Calculations on Ba2NCl (R-3m) with r²SCAN+rVV10 yield a net magnetic moment μ of 0.0 Bohr magnetons per atom.
With GGA-PBE, we obtain for α-CrHO2 (R3m, No. 160) a calculated density of 4.01 g/cm³, a decomposition energy ΔEd (compound minus competing phases) of 7 meV per atom and an E_coh of 4.78 eV/atom. In the lab, CrHO2 (bracewellite, Pnma) shows a density of 4.47 g/cm³ (single crystal).
With r²SCAN+rVV10, we obtain for AsBr2Cd (P-3m1, No. 164) a net magnetic moment μ of 0.0 Bohr magnetons per atom.
With HSE, we obtain for LaTaO4 (P21/m) a calculated band-gap energy of 3.9 eV.
Calculations on 1H-AlCaSi with r²SCAN yield a calculated density of 2.36 g/cm³, a decomposition energy ΔEd (compound minus competing phases) of -3 meV per atom, an E_coh of 3.89 eV/atom and a DOS at the Fermi level of 0.32 per eV per atom.
With r²SCAN+rVV10, we obtain for FeNbTe2 (P21/c, No. 14) a calculated density of 7.05 g/cm³, a decomposition energy ΔEd (compound minus competing phases) of 50 meV per atom, an E_coh of 4.54 eV/atom and a DOS at the Fermi level of 0.27 per eV per atom.
With r²SCAN+rVV10, we obtain for Cl12Cs2Hg5 (C2/m, No. 12) a net magnetic moment μ of 0.0 Bohr magnetons per atom.
Calculations on CuMn2Ni4Rh (I4/mmm, No. 139) with GGA-PBE yield a calculated density of 8.89 g/cm³, a decomposition energy ΔEd (compound minus competing phases) of 39 meV per atom, an E_coh of 4.59 eV/atom and a DOS at the Fermi level of 1.04 per eV per atom.
Calculations on Rh11Sm2 (P-3m1, No. 164) with GGA-PBE yield a cell volume per atom of 17 Å^3/atom.
Calculations on P4RuSi4 (P1, No. 1) with r²SCAN yield a calculated band-gap energy of 1.7 eV. In experiments on it, the optical gap is 1.9 eV (at an unstated temperature, by diffuse reflectance).
With GGA-PBE, we obtain for BBeH5 (Cc, No. 9) a calculated density of 0.67 g/cm³ and an E_coh of 3.12 eV/atom.
With GGA-PBE, we obtain for Gd6S11 (C2, No. 5) a ΔHf of -1.8 eV/atom.
Calculations on GaH4Na (Cmcm, No. 63) with HSE yield a calculated band-gap energy of 5.9 eV.
With r²SCAN, we obtain for elpasolite F6NaRb2Sc a calculated density of 3.72 g/cm³, a decomposition energy ΔEd (compound minus competing phases) of -54 meV per atom and an E_coh of 4.78 eV/atom.
Calculations on CrGeLiO4 (Pnma, No. 62) with r²SCAN+U yield a ΔHf of -2.2 eV/atom.
With r²SCAN+U, we obtain for AlMnO4Sc (R3m, No. 160) a calculated minimum direct band gap of 3.04 eV.
With r²SCAN, we obtain for O2Os (Pbcn, No. 60) a cell volume per atom of 10 Å^3/atom. Measurements on O2Os (P42/mnm) find a volume of 10.75 Å³/atom (diffraction).
With r²SCAN, we obtain for Pt3Y2Zn (P21/m, No. 11) a ΔHf of -1.1 eV/atom.
With rev-vdW-DF2, we obtain for As4BrO6Tl (P6/mmm, No. 191) a cell volume per atom of 19 Å^3/atom.
Calculations on Ga2Se4Sr (Cccm, No. 66) with r²SCAN+D3 yield a ΔHf of -1.2 eV/atom.
With GGA-PBE, we obtain for Cu4Si4YZr2 (Immm, No. 71) a ΔHf of -0.6 eV/atom.
With GGA-PBE, we obtain for Y2BiO2 (I4/mmm) a ΔHf of -2.7 eV/atom.
With r²SCAN, we obtain for Os3ReTh2 (Cmcm, No. 63) a modulus of rigidity (G) of 50 GPa.
With r²SCAN, we obtain for AsBi2Rh4Sb (Pm, No. 6) a modulus of rigidity (G) of 40 GPa and an elastic modulus (E) of 108 GPa.